Simulation summary

CuPt-type In<sub>0.5</sub>Al<sub>0.5</sub>P
functional: PET-OMAD-S (machine-learned potential)
elastic stiffness constant C<sub>44</sub>: 29.39 GPa

HfNbC<sub>2</sub> (P-6m2)
functional: SevenNet-l3i5 (machine-learned potential)
elastic stiffness constant C<sub>44</sub>: 145.7 GPa
Hill-averaged Poisson ratio: 0.294
polycrystalline P-wave velocity: 6.799 km/s
polycrystalline shear wave velocity: 3.675 km/s
elastic Debye temperature θ<sub>D</sub>: 534.2 K

FeCo4 (I4/mmm)
functional: MACE-MPA-0 (machine-learned potential)
elastic stiffness constant C<sub>44</sub>: 125.4 GPa
Hill-averaged Poisson ratio: 0.307
polycrystalline P-wave velocity: 5.436 km/s
polycrystalline shear wave velocity: 2.866 km/s
elastic Debye temperature θ<sub>D</sub>: 426.2 K

MgGaN (P4/nmm)
functional: SevenNet-l3i5 (machine-learned potential)
elastic stiffness constant C<sub>44</sub>: 30.40 GPa

In5GaN3As3 (P31m)
functional: MACE-MPA-0 (machine-learned potential)
elastic stiffness constant C<sub>44</sub>: 19.53 GPa
Hill-averaged Poisson ratio: 0.364
Vickers hardness H<sub>V</sub> from an empirical formula: 3.299 GPa

CoAg (P-6m2)
functional: MACE-MPA-0 (machine-learned potential)
elastic stiffness constant C<sub>44</sub>: 34.65 GPa

Ga<sub>2</sub>AlAsSb<sub>2</sub> (P3m1)
functional: DFT-PBE
remark: doubtful
elastic stiffness constant C<sub>44</sub>: 27.69 GPa
Hill-averaged Poisson ratio: 0.290
Vickers hardness H<sub>V</sub> from an empirical formula: 3.752 GPa
polycrystalline P-wave velocity: 4.184 km/s
polycrystalline shear wave velocity: 2.276 km/s
elastic Debye temperature θ<sub>D</sub>: 249.0 K

NiAl<sub>7</sub> (P-6m2)
functional: PET-OMat-S (machine-learned potential)
elastic stiffness constant C<sub>44</sub>: 1.74 GPa
Hill-averaged Poisson ratio: 0.440

Sc<sub>2</sub>O<sub>3</sub> (R-3c)
functional: MACE-MPA-0 (machine-learned potential)
elastic stiffness constant C<sub>44</sub>: 84.86 GPa
Hill-averaged Poisson ratio: 0.282
polycrystalline P-wave velocity: 8.461 km/s
polycrystalline shear wave velocity: 4.661 km/s
elastic Debye temperature θ<sub>D</sub>: 676.4 K
lab value: Sc2O3 (Ia-3): Poisson's ratio 0.288 (polycrystal, 99.8% dense, ultrasonic pulse-echo), longitudinal speed of sound 8.803 km/s (polycrystal, 99.8% dense, ultrasonic pulse-echo), transverse speed of sound 4.801 km/s (polycrystal, 99.8% dense, ultrasonic pulse-echo)

ordered W<sub>0.5</sub>Mo<sub>0.5</sub>Co<sub>3</sub> (P-6m2)
functional: SevenNet-l3i5 (machine-learned potential)
elastic stiffness constant C<sub>44</sub>: 67.59 GPa
Hill-averaged Poisson ratio: 0.349

MnCoNi (P3m1)
functional: MEAM (force field)
elastic stiffness constant C<sub>44</sub>: 58.82 GPa
Hill-averaged Poisson ratio: 0.330
polycrystalline P-wave velocity: 5.722 km/s
polycrystalline shear wave velocity: 2.881 km/s
elastic Debye temperature θ<sub>D</sub>: 427.6 K

GaBP<sub>2</sub> (R3m)
functional: PET-OMat-S (machine-learned potential)
elastic stiffness constant C<sub>44</sub>: 66.76 GPa
Hill-averaged Poisson ratio: 0.221
Vickers hardness H<sub>V</sub> from an empirical formula: 10.78 GPa
polycrystalline P-wave velocity: 7.357 km/s
polycrystalline shear wave velocity: 4.401 km/s
elastic Debye temperature θ<sub>D</sub>: 574.8 K

NaZnAs (P4/nmm)
functional: DFT-PBEsol
elastic stiffness constant C<sub>44</sub>: 21.47 GPa
Hill-averaged Poisson ratio: 0.264
polycrystalline P-wave velocity: 4.027 km/s
polycrystalline shear wave velocity: 2.279 km/s
elastic Debye temperature θ<sub>D</sub>: 278.3 K

BaYbPBr (R3m)
functional: PET-OMat-S (machine-learned potential)
remark: doubtful: it relaxed to a cell whose proportions differ from the given one's by over 8%
elastic stiffness constant C<sub>44</sub>: 17.02 GPa

TaNbN (P3m1)
functional: SevenNet-0 (machine-learned potential)
elastic stiffness constant C<sub>44</sub>: 68.02 GPa
Hill-averaged Poisson ratio: 0.361
polycrystalline P-wave velocity: 5.587 km/s
polycrystalline shear wave velocity: 2.606 km/s
elastic Debye temperature θ<sub>D</sub>: 364.7 K

RuFe<sub>2</sub>Pd (P4/mmm)
functional: MACE-MPA-0 (machine-learned potential)
remark: not the ground state
elastic stiffness constant C<sub>44</sub>: 108.2 GPa

Sn2Si3C2Ge3 (R3m)
functional: SevenNet-l3i5 (machine-learned potential)
remark: doubtful: it relaxed to a cell whose proportions differ from the given one's by over 8%
elastic stiffness constant C<sub>44</sub>: 22.47 GPa
Hill-averaged Poisson ratio: 0.382
Vickers hardness H<sub>V</sub> from an empirical formula: 3.236 GPa
polycrystalline P-wave velocity: 4.750 km/s
polycrystalline shear wave velocity: 2.074 km/s
elastic Debye temperature θ<sub>D</sub>: 262.3 K

WAsBr (P6<sub>3</sub>mc)
functional: PET-MAD-S 1.6+D3(BJ) (machine-learned potential)
elastic stiffness constant C<sub>44</sub>: 6.27 GPa
Hill-averaged Poisson ratio: 0.305

ScAlO3 (R3c)
functional: MACE-MPA-0 (machine-learned potential)
elastic stiffness constant C<sub>44</sub>: 101.5 GPa
Hill-averaged Poisson ratio: 0.260

B<sub>2</sub>GaAl<sub>2</sub>P<sub>5</sub> (R3m)
functional: PET-MAD-S 1.6 (machine-learned potential)
elastic stiffness constant C<sub>44</sub>: 60.99 GPa
highest zone-center phonon frequency of the computed cell: 719.3 cm-1

Ag<sub>8</sub>OF<sub>3</sub> (P-3m1)
functional: SevenNet-l3i5 (machine-learned potential)
elastic stiffness constant C<sub>44</sub>: 19.89 GPa
highest zone-center phonon frequency of the computed cell: 279.5 cm-1
formation energy referenced to the P-3m1 phases of Ag<sub>2</sub>F and Ag<sub>2</sub>O: -9.192 meV/atom
Hill-averaged Poisson ratio: 0.397
polycrystalline P-wave velocity: 3.616 km/s
polycrystalline shear wave velocity: 1.497 km/s

Au<sub>2</sub>HgSiTe<sub>4</sub> (I-42m)
functional: DFT (LDA)
remark: doubtful
elastic stiffness constant C<sub>44</sub>: 26.87 GPa
Hill-averaged Poisson ratio: 0.372
polycrystalline P-wave velocity: 3.223 km/s
polycrystalline shear wave velocity: 1.454 km/s
elastic Debye temperature θ<sub>D</sub>: 158.3 K

ordered Mg<sub>0.25</sub>Cd<sub>0.5</sub>Zn<sub>0.25</sub>Te (I-4)
functional: MACE-MPA-0 (machine-learned potential)
elastic stiffness constant C<sub>44</sub>: 20.04 GPa
Hill-averaged Poisson ratio: 0.332
polycrystalline P-wave velocity: 3.317 km/s
polycrystalline shear wave velocity: 1.665 km/s
elastic Debye temperature θ<sub>D</sub>: 171.0 K

ordered Cd<sub>0.5</sub>Zn<sub>0.5</sub>O (P3m1)
functional: DFT-PBEsol
remark: doubtful
elastic stiffness constant C<sub>44</sub>: 17.89 GPa
Hill-averaged Poisson ratio: 0.403
polycrystalline P-wave velocity: 4.862 km/s
polycrystalline shear wave velocity: 1.957 km/s
elastic Debye temperature θ<sub>D</sub>: 275.1 K